Cd4STe3 (No. 121) | r2SCAN+D4+SOC | electron effective mass 0.10 electron masses
Ga4NP2As (I-42m), +3.6% shear strain between [110] and [001] | HSE06 hybrid DFT (remark: without LO-TO splitting) | highest zone-center phonon 560 cm⁻¹
Ga2RhAl3 (No. 71) | r2SCAN+rVV10 | volume 15.8 Å³ per atom
CdSnTe2 (No. 156), (0001) biaxial strain, ε = +3% | HSE06 hybrid DFT | calculated band gap 0.34 eV
SnGe9 (No. 44) | HSE12 | volume 23.9 Å³ per atom
Hg7SeTe6 (No. 160) | Stillinger-Weber (force field) | bulk modulus 43 GPa
AgRbCl2 (No. 129) | WC | calculated band gap 1.91 eV
WTa5 (No. 123) | HSEsol | volume 17.3 Å³ per atom
Rh2MgSrGe2 (No. 164), in the unit cell of CaMgRh2Ge2 | r2SCAN meta-GGA | resistivity from phonons at 300 K (in the basal plane) 13.26 μΩ cm | resistivity from phonons at 300 K (along c) 54.78 μΩ cm | electron-phonon coupling constant λ 0.382 | electrons' mean free path at 300 K 8.149 nm
TaFeO4 (No. 119), (001) biaxial strain, ε = -1.2% | r2SCAN0 | largest spin moment on one atom 4.247 μB; vs measured: unstrained TaFeO4 (P42/mnm): ordered moment = 2.96 μB (for Fe, 77 K)
Pb3S2Se (No. 164) | r2SCAN meta-GGA (remark: doubtful) | hole mass (harmonic mean over directions) 0.143 m_e
Cu3N (No. 182) | DFT (PBEsol) (remark: without LO-TO splitting) | highest zone-center phonon 523 cm⁻¹; vs measured: Cu3N (cubic anti-ReO3, Pm-3m): highest zone-centre phonon = 629.1 cm⁻¹ (film, FTIR reflectivity and transmissivity)